First-principles data

GLLB-SC predicts that indium aluminum phosphide (In2AlP3) [P3m1] ((11-20) plane strained biaxially by +1%) has a computed E_gap of 1.86 eV.

DFT-PBEsol gives CdHg3Te4 [P-43m] a volume of 34.4 Å³ per atom.

r2SCAN+rVV10 gives tin hafnium oxide (SnHfO4) [P-42_1m] (uniaxial [110] strain of +3%, laterally clamped) a hole effective mass (harmonic mean over directions) of 1.737 mₑ.

SCAN gives stannic sulfide [Fd-3m] ((001) plane strained biaxially by +0.5%) a computed E_gap of 1.42 eV. Experiment gives unstrained SnS2 (P-3m1) a band gap of 2.31 eV.

DFT-PBE predicts that magnesium zinc oxide (MgZnO2) [Pm] ((001) plane strained biaxially by +1%) has a volume of 10.0 Å³ per atom.

SevenNet-l3i5 (machine-learned potential) gives intermetallic Au2Ga5 [I4/mmm] (under 8 GPa) a volume of 16.8 Å³ per atom.

DFT-HSE06 predicts that wurtzite cadmium(II) telluride [P6_3mc] has a computed smallest valence-to-conduction band gap at the same k-point of 1.636 eV. As measured, CdTe (P63mc) has a band gap of 1.47 eV (film, UV-Vis absorption).

DFT-PBE predicts that ZrSnSSe3 [P3m1] ((0001) plane strained biaxially by +2%) has a computed smallest valence-to-conduction band gap at the same k-point of 1.004 eV.

PET-OMat-S+D3(BJ) (machine-learned potential) gives In4Te2SeS [P3m1] (remark: without LO-TO splitting) a highest Γ-point phonon frequency of 231 cm-1.

DFT-PBEsol gives intermetallic Mn3Ni3Sn2 [Amm2] ((001) plane strained biaxially by -1.2%) a computed E_gap of 0.00 eV.

DFT-r2SCAN predicts that Ti3V2N5 [R-3m] (+1% uniaxial strain along [0001]) has a mean transverse strain ε_trans of -0.255 %.

DFT-PBE gives intermetallic Fe3Pt2 [P4/mmm] (magnetic ordering: ferromagnetic) a formation energy of -0.16 eV atom⁻¹.